First-principles data

With HSE06+D3, we obtain for alpha-CF4 (space group C2/c, No. 15) (under 6 GPa) an a-axis lattice constant of 7.843 Å, a cell length b of 3.849 Å, a lattice parameter c of 7.489 Å, a crystal density of 2.940 g/cm³, an average nearest-neighbor distance of 1.321 Å and a min. F–1NN distance of 1.320 Å. In experiments on CF4 (C2/c), a = 8.435, b = 4.32, c = 8.48 Å (diffraction, on the paper's own axes). With r2SCAN0, we obtain for Cd2Al2Se3Te2 (space group P-3m1) a calculated electronic band gap of 2.8 eV. Calculations on Cu6O8Sn (space group Fm-3m, No. 225) (under 6 GPa) with r2SCAN+D3(BJ) yield a volume of 12 A^3/atom. Calculations on CdCu2GeSe3Te (space group Cm, No. 8) with LDA (remark: doubtful: it includes the strain energy of another functional's geometry) yield an E_form of -0.2 eV per atom. With PBEsol, we obtain for Na2O6SeZr (space group R-3, No. 148) (biaxial ε∥ = -1%, (0001) plane) an elastic strain energy of 2.316 meV per atom and a half-trace of the in-plane stress tensor (compression negative) of -3.090 GPa. Calculations on Co2GaZr Heusler alloy with PBEsol yield an elastic stiffness constant C12 of 143.9 GPa, an elastic stiffness constant C44 of 91.26 GPa, a largest atomic spin magnetic moment of 0.560 μ_B, a Poisson's ratio (Voigt–Reuss–Hill average) of 0.316, a polycrystalline longitudinal sound velocity of 5.748 km/s and a shear sound speed (polycrystalline) of 2.981 km/s. With PBEsol, we obtain for Nb3MoRu2 (space group P4/mmm) (+2% biaxial strain in the (001) plane) an elastic strain energy of 15.14 meV per atom and a half-trace of the in-plane stress tensor (compression negative) of 8.100 GPa. With HISS+SOC, we obtain for Y3RhPd2Ga3 (space group P-62m) a density of states N(E) averaged over approximately EF ± 0.2 eV of 0.542 states/eV per atom.